Computed values

## calcite-type FeBO$_3$, magnesium-on-iron substitution (MgFe), 1-in-8 replacement
PBEsol results
lattice constant a: 4.607 Å
lattice constant c: 14.33 Å
mean distance from the doped site to its 6 nearest neighbours: 2.086 Å
change in volume per atom: -0.136 %

## hexagonal Cu$_4$SeTe$_3$ [P$\bar{6}$m2, hexagonal], arsenic-on-tellurium substitution (AsTe) (site 1 of 2), 1-in-12 replacement
PET-OMat-S (machine-learned potential) results
substitution energy: 0.12 eV

## orthorhombic BaSrZr$_2$O$_6$ [Imm2, orthorhombic]
LDA results
formation energy: -3.81 eV/atom

## tetragonal In$_5$P$_3$As$_2$ [I$\bar{4}$m2, tetragonal]
PET-OMat-S (machine-learned potential) results
lowest optical phonon at the zone centre (negative if imaginary): 46.34 cm⁻¹

## orthorhombic MnCoSi [Pnma, orthorhombic]
r2SCAN results
net magnetic moment: 1.23 μB/atom

## (100) orthorhombic PdNi surface [Pmmn, orthorhombic], 9.4 Å thick layer
vdW-DF-cx results
density of states within about 0.2 eV of the Fermi level: 1.828 states/eV per atom
spin polarisation near the Fermi level: -79.73 %
largest spin moment on one atom: 0.900 μB

## tetragonal LaC$_2$ [I4/mmm, tetragonal], barium-on-lanthanum substitution (BaLa), 1-in-8 replacement
PBE results
lattice constant a: 3.992 Å
lattice constant c: 6.641 Å
mean distance from the doped site to its 10 nearest neighbours: 2.942 Å
change in volume per atom: 3.252 %

## (11$\bar{2}$0) trigonal Si$_2$CGe surface [P3m1, trigonal], 5.1 Å thick layer
PBEsol results
mean distance to the nearest neighbour: 1.988 Å
distance between the film's outermost nuclei: 4.577 Å
shortest distance between two atoms: 1.792 Å

## trigonal Ge$_5$Si$_3$ [P3m1, trigonal], neutral germanium vacancy (VGe) (site 1 of 5), periodic cell with 32 atoms
MS2 results
theoretical gap between filled and empty levels: 0.000 eV

## Cs2IBr [I4/mmm], Te substituting for Br, under -0.8% of biaxial strain in the (001) plane, 1 in 8
PBEsol results
net spin moment of the cell: 1 μB
largest spin moment on one atom: 0.320 μB

## CuInSn2O6 [R3]
MACE-MPA-0 (machine-learned potential) results
shear modulus (Hill average): 45.86 GPa
Young's modulus (Hill average): 121.2 GPa
elastic constant C11: 236.8 GPa
elastic constant C12: 122.6 GPa
elastic constant C13: 65.77 GPa
elastic constant C33: 122.0 GPa

## hexagonal ScCd$_3$ [P6$_3$/mmc, hexagonal]
optB86b-vdW results
density of states within about 0.2 eV of the Fermi level: 0.609 states/eV per atom

## (110) L10 NiCu surface, 7.0 Å thick layer
MEAM (force field) results
surface energy: 1.57 J/m2

## (110) tetragonal HfZrNbN$_3$ surface [I4mm, tetragonal], 4.5 Å thick layer
PW91 results
remark: doubtful: it includes the strain energy of another functional's geometry
surface energy: 1.32 J/m2

## AlInCO [P3m1]
r2SCAN results
density of states within about 0.4 eV of the Fermi level: 0.139 states/eV per atom

## β-GaS [P6$_3$/mmc, hexagonal]
PBE results
theoretical smallest direct gap: 1.653 eV
lab value: smallest direct gap 3.05 eV